Computed values

Calculations on TiSe2O6 [P2_1/c] with PBE0+D3(BJ)-ATM yield a computed minimum direct band gap of 4.794 eV.
With PBE, we obtain for TaNb2N3 (tantalum niobium nitride) [Amm2] (-1% uniaxial strain along [100]) an a-axis length of 5.531 Å, a unit-cell edge length b of 2.984 Å, a length of lattice vector c of 15.52 Å, a density of 10.60 g/cc, an avg. NN distance rNN of 2.203 Å and a shortest bond length from N to its first coordination sphere of 2.196 Å.
Calculations on BaSrZr2O6 (barium strontium zirconium oxide) [Imm2] with PBEsol yield a computed minimum direct band gap of 3.578 eV.
Calculations on CaMgCl4 (calcium magnesium chloride) [C2/m] (+2% uniaxial strain along [010], other dimensions held) with PET-OMAD-S+D3(BJ) (machine-learned potential) yield a lowest ω_opt(Γ) (< 0 if imaginary) of 73.48 cm^-1.
With SCAN, we obtain for wurtzite ZnO [P63mc] (+1% uniaxial strain along [0001]) a computed minimum direct band gap of 1.072 eV. As measured, unstrained ZnO (wurtzite, P63mc) has a band gap of 3.4 eV (300 K).
With optB88-vdW, we obtain for PbZnS2 (lead zinc sulfide) [P-6m2] (remark: doubtful) a CBM effective mass of 0.21 m_0.
With r2SCAN, we obtain for SnSi3Ge4 [P-4m2] (-0.8% uniaxial strain along [001]) a volume per atom of 22.9 A^3/atom.
Calculations on NaTlI2 (sodium thallium iodide) [P4/mmm] with PBE yield a computed minimum direct band gap of 2.488 eV.
Calculations on the Li-Ni-Cu-Ga compound LiNi3Cu3Ga [Amm2] with MACE-MPA-0 (machine-learned potential) (remark: without LO-TO splitting) yield an ω_max(Γ) of 416 cm^-1.
Calculations on HfO2 (hafnium oxide) [P4_2/nmc] (-1.6% uniaxial strain along [100]) with r2SCAN yield a volume per atom of 11.0 A^3/atom. Experiment gives unstrained HfO2 (P21/c) a volume of 11.53 Å³/atom (diffraction).
With GW (G0W0@PBE), we obtain for LaTaO4 (lanthanum tantalate) [I-4m2] (+1% uniaxial strain along [110]) a computed VBM–CBM gap of 3.68 eV.
With SevenNet-0 (machine-learned potential), we obtain for Zr2NbN3 (zirconium niobium nitride) [P-3m1] a formation energy from the elements of -1.47 eV/atom.
Calculations on Ta3WVC5 (tantalum tungsten vanadium carbide) [R3m] with PBE yield a volume per atom of 10.7 A^3/atom.
Calculations on EuSnNAs [P3m1] with r2SCAN yield a mean Fermi speed of 2.683 10⁵ m/s and a largest single-site spin moment (m_max) of 6.540 Bohr magnetons.
Calculations on CaLa2ZrO6 (calcium lanthanum zirconium oxide) [P2_1/c] with MACE-MPA-0 (machine-learned potential) yield a volume per atom of 14.9 A^3/atom.
With PBE+U, we obtain for bixbyite manganese(III) oxide [Ia-3] (+1.5% uniaxial strain along [001]) a largest single-site spin moment (m_max) of 4.006 Bohr magnetons. As measured, unstrained Mn2O3 (Pbca) has an ordered moment of 3.3 μB (for Mn, 2 K, neutron powder diffraction).
Calculations on ZrSiO4 [Cmmm] (on the lattice of GeSiO4) with PBE yield a lowest ω_opt(Γ) (< 0 if imaginary) of -174.5 cm^-1 and a mean clamped-ion dielectric constant of 4.411. As measured, unstrained ZrSiO4 (phase not stated) has an electronic permittivity of 3.8 (from refractive index squared).
With PET-MAD-S 1.6 (machine-learned potential), we obtain for Sr2HfSnS6 (strontium hafnium tin sulfide) [P4/mmm] (at 2.5 GPa) a volume per atom of 23.7 A^3/atom.
Calculations on CdZnSeTe [Pmm2] (-2.4% biaxial strain in the (100) plane) with Stillinger-Weber (force field) yield an energy difference ΔE with respect to the unstrained lattice of 9.342 meV atom⁻¹ and an average in-plane stress (tensile positive) of -2.291 GPa.
Calculations on AgCuHgI4 [P222] (+2.4% biaxial strain in the (100) plane) with PBE yield a volume per atom of 38.3 A^3/atom.
With MACE-MPA-0 (machine-learned potential), we obtain for BeTeO4 [I-4] a volume per atom of 14.8 A^3/atom.
Calculations on the Ti-Ta-Nb-Co compound Ti2Ta2NbCo5 [P4/mmm] (+3% biaxial strain in the (110) plane) with PET-OMAD-S (machine-learned potential) yield an energy difference ΔE with respect to the unstrained lattice of 14.07 meV atom⁻¹ and an average in-plane stress (tensile positive) of 5.266 GPa.
With PBEsol, we obtain for lanthanum stannate pyrochlore (-3% biaxial strain in the (001) plane) a harmonic average of the effective mass of holes over crystal directions of 0.980 m_0, an energy difference ΔE with respect to the unstrained lattice of 23.57 meV atom⁻¹ and an average in-plane stress (tensile positive) of -9.033 GPa.
With LDA, we obtain for Ti2Nb3Mo3 [Pmm2] (+2.4% biaxial strain in the (010) plane) a density of states N(E) averaged over approximately EF ± 0.2 eV of 1.321 states/eV per atom.